r²SCAN gives the (20-1) surface plane of monoclinic LiMgGeSi2N5 in P2_1 a surface energy of 1.59 J m-2.

HSE06 predicts that hexagonal V2O5 (vanadium oxide) in P6/mmm has a calculated E_g^dir of 1.70 eV, a volumetric mass density of 2.62 g cm⁻³ and a formation energy ΔE_cp relative to the most competing phases of 221 meV per atom. In experiments on V2O5 (Pmmn), the smallest direct gap is 2.3 eV (powder, diffuse reflectance) and the density is 3.34 g/cm³.

HSE06 gives wurtzite BeTe (temperature: 300) a κ_ph at room temperature along the most thermally conductive direction, from the BTE at the HSE06 level of 69.32 W/m-K, an orientation-averaged phonon thermal conductivity at room temperature excluding phonon-isotope scattering (BTE with the HSE06 hybrid functional) of 144.50 W/m-K, a 4-phonon scattering normalised by total scattering for heat-transporting modes at room temperature (phonon Boltzmann equation, HSE06 hybrid DFT) of 10.5 %, a thermal-conductivity-weighted median phonon mean free path at room temperature from HSE06 BTE calculations of 149.9 nm, a phonon thermal conductivity along a at room temperature from the BTE with HSE06 force constants of 69.32 W/m-K and a bb component of the lattice thermal conductivity tensor at room temperature (BTE with HSE06 force constants) of 69.32 W/m-K.

r2SCAN+D3 gives tetragonal SeO2 in P4_2/mbc an interchain binding energy of 341 meV/Å and an E_bind of chains excluding the dispersion term E_disp of 268 meV/Å.

DD-RSH-CAM with spin-orbit coupling predicts that Rh2O3 in Pbca has a calculated band gap of 2.47 eV. When Rh2O3 (Pbca) is measured, the band gap is 1.2 eV (III).

Boltzmann equation in r2SCAN, with Pt's mass set to 103 predicts that CaPtO3 in Cmcm (temperature: 300, mass of: Pt, mass: 103.0) has a relative coherence contribution to the lattice thermal conductivity at room temperature (BTE, r2SCAN, one element's mass changed) of 0.86 %, a four-phonon contribution to the total scattering rate of heat-carrying phonons at room temperature with one element's mass modified (BTE, r2SCAN) of 5.6 %, a phonon mean free path at 50% cumulative lattice thermal conductivity at room temperature (BTE, r2SCAN, one element's mass changed) of 38.4 nm, a r2SCAN phonon thermal conductivity in the a direction at room temperature from Boltzmann transport theory with one element's mass artificially altered of 45.03 W/m-K, a b-axis lattice thermal conductivity at room temperature (BTE, r2SCAN) with the atomic mass of one element changed of 13.21 W/m-K and a phonon thermal conductivity in the c direction at room temperature from the BTE with r2SCAN force constants and one element assigned a different mass of 22.08 W/m-K.

DD-RSH-CAM with spin-orbit coupling gives orthorhombic ZrSn2O6 (zirconium tin oxide) in Pca2_1 a calculated band gap of 4.85 eV.

GGA-PBEsol predicts that tetragonal intermetallic Sc5MgRe4 in P4/mmm has a shear modulus μ of 30 GPa and a Young's modulus of 82 GPa.